Calculated properties

HSE06 gives orthorhombic Mn3Fe2O8 [Pmn2_1] a largest magnitude of the magnetisation integrated over one Fe-centred atomic sphere of 3.88 Bohr magnetons, a largest magnitude of the magnetisation integrated over one Mn-centred atomic sphere of 3.26 Bohr magnetons and a largest magnitude of the magnetisation integrated over one O-centred atomic sphere of 0.20 Bohr magnetons. HSE06 gives tetragonal ZnNiTiO4 [P4_122] a largest magnitude of the magnetisation integrated over one Ni-centred atomic sphere of 1.70 Bohr magnetons. HSE06 predicts that monoclinic Sr2CoSbO6 [P2_1/c] has a largest magnitude of the magnetisation integrated over one Co-centred atomic sphere of 3.07 Bohr magnetons and a largest magnitude of the magnetisation integrated over one O-centred atomic sphere of 0.13 Bohr magnetons. HSE06 predicts that monoclinic La3Os2O10 [C2/m] has a largest magnitude of the magnetisation integrated over one Os-centred atomic sphere of 0.87 Bohr magnetons and a largest magnitude of the magnetisation integrated over one O-centred atomic sphere of 0.17 Bohr magnetons. HSE06 gives Ce5Zr2O12 [C2/m] a largest magnitude of the magnetisation integrated over one Ce-centred atomic sphere of 0.94 Bohr magnetons. When Ba2NiReO6 (six-layer hexagonal, P3m1) is measured, the ordered moment is 1.6 μB (for Ni, along c, neutron powder diffraction). HSE06 gives Ba2NiReO6 [Fm-3m] a largest magnitude of the magnetisation integrated over one Ni-centred atomic sphere of 1.76 Bohr magnetons and a largest magnitude of the magnetisation integrated over one Re-centred atomic sphere of 0.47 Bohr magnetons. HSE06 gives rhombohedral La2NiCoO6 [R-3] a largest magnitude of the magnetisation integrated over one Ni-centred atomic sphere of 1.59 Bohr magnetons and a largest magnitude of the magnetisation integrated over one Co-centred atomic sphere of 1.35 Bohr magnetons. HSE06 gives rhombohedral Sr3CaCoO6 [R-3c] a largest magnitude of the magnetisation integrated over one Co-centred atomic sphere of 1.13 Bohr magnetons. HSE06 gives Cs2GaVCl6 [Fm-3m] a largest magnitude of the magnetisation integrated over one V-centred atomic sphere of 1.77 Bohr magnetons. HSE06 predicts that tetragonal UV2O6 [P4_2/mnm] has a largest magnitude of the magnetisation integrated over one V-centred atomic sphere of 1.50 Bohr magnetons and a largest magnitude of the magnetisation integrated over one U-centred atomic sphere of 0.21 Bohr magnetons. HSE06 gives monoclinic NaCo3(HPO4)2(PO4) [C2/c] a largest magnitude of the magnetisation integrated over one Co-centred atomic sphere of 2.68 Bohr magnetons. HSE06 gives orthorhombic AgPdCrO4 [Imma] a largest magnitude of the magnetisation integrated over one Cr-centred atomic sphere of 2.45 Bohr magnetons. HSE06 gives LiAgPdF5 [C2/c] a largest magnitude of the magnetisation integrated over one Pd-centred atomic sphere of 0.59 Bohr magnetons. HSE06 gives tetragonal Cs3MnF7 [P4/mbm] a largest magnitude of the magnetisation integrated over one Mn-centred atomic sphere of 2.54 Bohr magnetons. HSE06 gives monoclinic Cu2VO3(PO4) [Cm] a largest magnitude of the magnetisation integrated over one Cu-centred atomic sphere of 0.77 Bohr magnetons. HSE06 predicts that Ac2PaN4 [Pbam] has a largest magnitude of the magnetisation integrated over one N-centred atomic sphere of 0.33 Bohr magnetons and a largest magnitude of the magnetisation integrated over one Pa-centred atomic sphere of 0.14 Bohr magnetons. HSE06 gives monoclinic Ce4Mn4O11 [Pm] a largest magnitude of the magnetisation integrated over one Mn-centred atomic sphere of 4.05 Bohr magnetons and a largest magnitude of the magnetisation integrated over one Ce-centred atomic sphere of 0.94 Bohr magnetons. HSE06 gives monoclinic GaTi5S8 [Cm] a largest magnitude of the magnetisation integrated over one Ti-centred atomic sphere of 0.69 Bohr magnetons. HSE06 gives orthorhombic Li3Ni2F7 [Cmc2_1] a largest magnitude of the magnetisation integrated over one Ni-centred atomic sphere of 1.75 Bohr magnetons. HSE06 predicts that monoclinic Ni2Se3O8 [C2/c] has a largest magnitude of the magnetisation integrated over one Ni-centred atomic sphere of 1.72 Bohr magnetons. HSE06 gives monoclinic Sr2TiMoO6 [C2/m] a largest magnitude of the magnetisation integrated over one Mo-centred atomic sphere of 0.99 Bohr magnetons. In experiments on Ba3MnSb2O9 (C2/c), the ordered moment is 4.08 μB (for Mn, 2.3 K, powder neutron diffraction). HSE06 predicts that trigonal Ba3MnSb2O9 [P-3m1] has a largest magnitude of the magnetisation integrated over one Mn-centred atomic sphere of 4.22 Bohr magnetons. In the lab, MnInO3 (P63cm) shows an ordered moment of 3.25 μB (for Mn, at 1.5 K, by neutron diffraction, on a powder). HSE06 gives MnInO3 [P63/mmc] a largest magnitude of the magnetisation integrated over one Mn-centred atomic sphere of 3.25 Bohr magnetons. HSE06 gives cubic CuNi5S8 [F-43m] a largest magnitude of the magnetisation integrated over one Ni-centred atomic sphere of 1.29 Bohr magnetons, a largest magnitude of the magnetisation integrated over one Cu-centred atomic sphere of 0.19 Bohr magnetons and a largest magnitude of the magnetisation integrated over one S-centred atomic sphere of 0.14 Bohr magnetons.